CNZr2 (space group P4/mmm, No. 123) was studied in r²SCAN, where its lowest Γ-point phonon frequency excluding acoustic modes (imaginary reported as negative) equals 212.8 cm^-1.
Within PBE+D3(BJ), LaLuTe6 (space group Amm2, No. 38) is found to have a DOS within ~0.2 eV of E_F of 0.245 states/eV per atom.
Within TPSS, LuVO3 (space group Pm-3m) (on the lattice of LaVO3) is found to have a DOS within ~0.2 eV of E_F of 0.680 states/eV per atom and a spin polarisation near the Fermi level of 91.93 %.
Al2As2GaP (space group I-4m2, No. 119) (under biaxial strain of +3% in the (001) plane, other dimensions fixed) was studied in GGA-PBE (remark: doubtful), where its average electronic part of the relative permittivity equals 11.05 and its long-wavelength refractive index n_∞ averaged over polarisation directions equals 3.324.
Within MACE-MPA-0 (machine-learned potential), CuZr (space group Cm, No. 8) (+2.4% (100) biaxial strain) is found to have a cell volume per atom of 18.0 Å3/atom.
Within r²SCAN, a sheet of WZrTiS6 is found to have a DOS within ~0.2 eV of E_F of 0.594 states/eV per atom.
AgAuO (space group F-43m, No. 216) was studied in HSE, where its calculated electronic band gap equals 0.00 eV.
Within PBE+D3(BJ), 3C-AlN (remark: doubtful: it includes the strain energy of another functional's geometry) is found to have a ΔE relative to P63/mmc of -71.67 meV/atom.
Within GGA-PBE, MgO2Sr (space group R-3m, No. 166) (P = 4 GPa) is found to have a second-order elastic constant C33 of 250.5 GPa and a second-order elastic constant C44 of 73.99 GPa.
Within PBE0@PBE, AlGa3N4 (space group P-43m, No. 215) (+1% (001) biaxial strain) is found to have a calculated minimum vertical band gap of 4.179 eV. In the lab, AlGa3N4 (alloy, P63mc) shows a band gap of 3.95 eV (film, 106 nm, 300 K, spectroscopic ellipsometry).
Ag2I3Rb (space group Cmcm, No. 63) was studied in PBE+rVV10L, where its calculated minimum vertical band gap equals 2.128 eV.
Within PBE+D3(BJ), Bi2S3Sb2Te3 (space group R3m, No. 160) (under biaxial strain of +3% in the (001) plane, other dimensions fixed) is found to have an avg. NN distance r_NN of 2.949 Å, a shortest center-to-vertex distance in the Bi coordination polyhedron of 2.798 Å and a longest Bi bond length in the first coordination shell of 3.056 Å.